Simulation summary

Within r²SCAN, CsZn2As2 in I4/mmm is found to have an electrical resistivity at 300 K of 31.8 uOhm cm.

PbSb2O6-type CaSb2O6 in P-31m was studied in r²SCAN, where its ρ_calc equals 5.23 g/cm3, its E_hull (compound itself excluded from the hull) equals -79 meV per atom and its atomisation energy per atom equals 4.73 eV atom⁻¹.

Cs2TiSnMo2As2O16 in P-1 (temperature: 300) was studied in Boltzmann equation in PET-MAD, on a structure that the potential relaxed and DFT didn't, where its κ_C/(κ_P + κ_C) at 300 K (phonon BTE, ML potential) equals 45.38 %, its 4ph share of the total scattering rate of heat-carrying phonons at 300 K (phonon BTE with an ML potential) equals 19.6 %, its Λ_50 at 300 K (phonon BTE, MLIP) equals 1.7 nm, its lattice thermal conductivity along the a axis at 300 K from the Boltzmann transport equation with a machine learning interatomic potential equals 0.96 W/m·K, its lattice contribution to the thermal conductivity along b at 300 K (Boltzmann transport, ML interatomic potential) equals 1.00 W/m·K and its κ_L along c at 300 K (MLIP-BTE) equals 0.38 W/m·K.

Within HSE06, K2NaInBi2 in Ibam is found to have a computed smallest valence-to-conduction band separation at the same k-point of 0.64 eV.

YGaAl in P6_3/mmc was studied in PBEsol, where its magnetic moment per atom equals 0.00 μ_B/atom.

Experiment gives Bi3Se4 (R-3m) a formation enthalpy of -204.5 kJ/mol, or -0.3028 eV/atom (powder, 298 K, EMF of concentration cells). Bi3Se4 in R-3m was studied in optB86b-vdW, where its ΔE_f equals -0.32 eV atom⁻¹.

Lu2AsTe in P6_3/mmc was studied in r2SCAN+rVV10, from the Fermi surface, where its average Drude plasma frequency equals 3.70 eV.

Within r²SCAN, the (210) surface of CsCdBr2Cl in P4/mmm is found to have a surface energy per unit area of 0.20 J m⁻².